compound	symmetry	case	theory	remark	result	experiment
CdAl<sub>2</sub>Se<sub>4</sub> (cadmium aluminum selenide)	I-42m	-	AM05	-	heat of formation -0.74 eV per atom	-
Ba2ZrFeO6	Fm-3m	-	LDA	-	magnetic moment per atom 0.30 μ_B/atom	-
Ca3Al	P-6m2	-	PBEsol	-	density of states within about 0.2 eV of the Fermi energy 1.171 states/eV per atom; average band velocity magnitude at E<sub>F</sub> 2.692 10⁵ m/s; orientationally averaged unscreened plasma frequency 3.720 eV; Drude ħω_p (ab-plane component) 3.981 eV; Drude plasma energy ħω_p along the c axis 3.134 eV; orientation-averaged ρλ product 16.07 10⁻¹⁶ Ω m²	-
CaIrRuSi<sub>2</sub>	I-4m2	-	LDA	doubtful: it includes the strain energy of another functional's geometry	heat of formation -0.88 eV per atom	-
anti-ReO3 copper nitride	-	-	r2SCAN	without LO-TO splitting	highest phonon wavenumber at q = 0 (without LO–TO splitting) 668 1/cm	Cu3N (cubic anti-ReO3, Pm-3m): highest zone-centre phonon = 629.1 cm⁻¹ (film, FTIR reflectivity and transmissivity)
CsRbHCl	R3m	-	LDA	-	average electron effective mass 0.46 m0	-
La2Au3Ga	Pmm2	on the lattice of Sr2Au3Ga	HSE06	-	lowest q = 0 optical phonon frequency ν<sub>opt</sub> (minus sign if imaginary) 44.31 1/cm	-
CrMo<sub>3</sub>Ru<sub>2</sub>	R-3m	-	revTPSS	doubtful: it includes the strain energy of another functional's geometry	heat of formation 0.32 eV per atom	-